First-principles data

MoW3P4Br4, sheet by HSE06 (remark: doubtful) => CBM depth below vacuum 2.7 eV
Au2PTe3I2 (No. 6) by GGA-PBEsol => E_form -0.1 eV per atom
niobium iron silicide Nb4FeSi (No. 124) by GGA-PBE => density of states within about 0.4 eV of the Fermi energy 1.043 states/eV per atom
NbSiAs(100) surface (No. 129), film 5.3 angstroms in thickness by GGA-PBE => E_surf 1.9 J/m^2
silver indium chloride AgInCl4 (No. 12) by PET-OMat-S+D3(BJ) (machine-learned potential) => compression modulus 18 GPa
AlN (Fm-3m), (001) surface, 8.1 Å film by r²SCAN => nearest-neighbor distance averaged over all atoms 2.006 Å, extent of the slab's atomic coordinates along the surface normal 6.141 Å, minimum nearest-neighbour distance 1.994 Å
Li2ZrF6 (lithium hexafluorozirconate) (No. 162) by GGA-PBEsol => unit-cell edge length a 4.967 Å, unit cell dimension c 4.637 Å [experimental value: a = 4.97, c = 4.66 Å]
beta-Ga2O3 (C2/m), (100) surface, 12.1 Å film by PBE+D4 => CBM depth below vacuum 5.2 eV [experimental value: electron affinity 4 eV (single crystal, (100) face, photoemission spectroscopy)]
indium gallium aluminum phosphide In2GaAlP4 (No. 156), (11-20) surface plane, film 10.1 angstroms in thickness by LDA => calculated VBM–CBM gap 1.4 eV [experimental value: bulk Al0.25Ga0.25In0.5P (alloy, F-43m): band gap 2.25 eV (disordered alloy, at direct-indirect crossover composition)]
MoSeTe (No. 12) by PBE+D3(BJ) => average volume per atom 22 A^3/atom
SnSSe (No. 12), freestanding sheet, 2 monolayers by HSE06 => ionization potential (IP) 6.7 eV
ordered ZnSe0.4Te0.6 (No. 160) by Stillinger-Weber (force field) => compression modulus 70 GPa
hafnium zirconium titanium oxide HfZrTi2O8 (No. 82), neutral vacant O site (site 2 of 2), supercell of 24 atoms by GGA-PBE => largest displacement of a host atom 0.193 Å
zinc-blende indium bismuthide(110) surface, film 11.8 angstroms in thickness by optB88-vdW => CBM depth below vacuum 4.2 eV
WMoCuAl5 intermetallic (No. 123), neutral vacant Al site (next to 6 Al, 2 Cu, 2 Mo and 2 W), supercell of 32 atoms by GGA-PBE => mean outward relaxation of the nearest neighbours around the defect -0.061 Å, largest displacement of a host atom 0.167 Å
RuNi intermetallic (No. 166), (10-10) surface plane, film 3.8 angstroms in thickness by SevenNet-l3i5 (machine-learned potential) => E_surf 1.9 J/m^2
BaSrHfTiO6 (No. 216) by PW91 (remark: doubtful) => hole effective mass (harmonic mean over directions) 1.209 m_e
WMoS2Se2 (Pm) by PBE+D3(BJ) => E_form -0.8 eV per atom
gallium aluminum indium nitride Ga3AlIn2N6 (No. 157), (10-10) surface plane, film 4.9 angstroms in thickness by PBE+D3(BJ) => ionization potential (IP) 5.1 eV
Fe3Al2Si3 (P-1), (100) surface, 8.4 Å film by BLYP => calculated VBM–CBM gap 0.0 eV [experimental value: bulk Fe3Al2Si3 (P-1): band gap 0.18 eV (polycrystal, Arrhenius plot of resistivity)]
SiGe5 (I-4m2), neutral Si vacancy, 30-atom cell, Ge-rich by PET-OMat-S (machine-learned potential) => formation energy 2.5 eV
In2GaAlN4 (P3m1), (11-20) surface, 6.7 Å film by GGA-PBE => ionization potential (IP) 5.4 eV
GaAlNP(11-20) surface (No. 156), film 3.5 angstroms in thickness by LDA (remark: doubtful: it includes the strain energy of another functional's geometry) => E_surf 0.6 J/m^2
ordered K0.8Na0.2Cl(11-20) surface (No. 166), film 6.6 angstroms in thickness by WC => CBM depth below vacuum 0.8 eV